Calculated properties

TiHf₃C₃N (space group R3m) (-1% biaxial strain in the (0001) plane) was studied in GGA-PBE, where its volume per atom equals 11.6 Å³/atom. In experiments on NbSnS2 (P63/mmc) at ambient pressure, the volume is 20.78 Å³/atom (diffraction). NbSnS₂ (space group P6₃/mmc) (at 1.5 GPa) was studied in GGA-PBEsol, where its volume per atom equals 20.0 Å³/atom.